First-principles data

## Ba2BiSbO6 [Fm-3m]
DFT (PBE) results
CBM effective mass: 0.31 m_e

## Ge3N8Zr3 [R-3m]
DFT (PBEsol) results
CBM effective mass: 0.54 m_e

## ordered In0.5Sc0.25Al0.25N [Cm]
WC results
CBM effective mass: 0.19 m_e

## Zn2As2O7 [C2/m], -1.2% biaxial strain in the (010) plane
DFT (PBE) results
CBM effective mass: 0.27 m_e

## lanthanum yttrium oxide (LaYO3) [P3m1], +2.4% equibiaxial strain in (0001), other strain components zero
DFT (PBE) results
CBM effective mass: 1.00 m_e

## wurtzite ZnS [P63mc], +1.5% biaxial strain in the (10-10) plane
PBEsol+D3 results
CBM effective mass: 0.17 m_e
observed: unstrained ZnS (P63mc): electron mass 0.28 m_e (experimental value quoted from Madelung's 1992 compilation)

## AlBN2 [Pmm2]
r2SCAN+rVV10 results
CBM effective mass: 0.47 m_e

## B2NP [P-4m2], -2.4% equibiaxial strain in (001), other strain components zero
PBE+D3 results
CBM effective mass: 0.26 m_e

## F2HNa3 [C2/m], ε_[100] = -0.8%, uniaxial
rev-vdW-DF2 results
CBM effective mass: 1.03 m_e

## AsN3Sc4 [Cm]
LAK results
CBM effective mass: 0.92 m_e

## ordered Cd0.25Zn0.75S0.25Se0.75 [R3m]
WC results
CBM effective mass: 0.10 m_e

## barium strontium tantalum oxide Ba3SrTa2O9 [P-3m1], biaxial ε_∥ = -2%, (11-20) plane
AM05 results
CBM effective mass: 0.66 m_e

## pyrochlore-type lanthanum zirconate, ε_[001] = -1.6%, uniaxial
DFT (PBEsol) results
CBM effective mass: 0.96 m_e

## moissanite-6H (silicon carbide), biaxial ε_∥ = +1%, (0001) plane
DFT (r2SCAN) results
CBM effective mass: 0.45 m_e
observed: unstrained SiC (6H, P63mc): electron mass 0.61 m_e

## lanthanum titanium tantalum oxide LaTiTaO6 [Pna21], biaxial ε_∥ = -2.25%, (001) plane
DFT (PBE) results
CBM effective mass: 1.92 m_e

## MgSiO3 [R3c], +2.4% biaxial strain in the (0001) plane
RPBE results
CBM effective mass: 0.42 m_e

## ordered GaTe0.25Se0.25S0.5 [P3m1]
DFT-LDA results
CBM effective mass: 0.11 m_e

## chalcopyrite ZnSiAs2 [I-42d], -3% biaxial strain in the (100) plane
DFT (PBEsol) results
CBM effective mass: 0.34 m_e

## chromium(II) oxide (CrO) [P42/mmc], biaxial ε_∥ = -1.6%, (001) plane
DFT (r2SCAN) results
CBM effective mass: 0.89 m_e

## zinc hafnium tantalum oxide ZnHfTa2O8 [P2]
DFT (PBE) results
CBM effective mass: 1.46 m_e

## ordered TiGe0.5Si0.5O4 [C2/m], keeping the Sn2GeSiO8 lattice
DFT (PBEsol) results
CBM effective mass: 0.55 m_e

## ordered In0.2Ga0.8N [R3m], biaxial ε_∥ = -1.5%, (0001) plane
DFT-LDA results
CBM effective mass: 0.14 m_e

## GeLi2O6Te [R3]
DFT (PBE) results
CBM effective mass: 0.55 m_e

## HfO8Si2Sn [I-4m2]
DFT (PBE) results
CBM effective mass: 0.41 m_e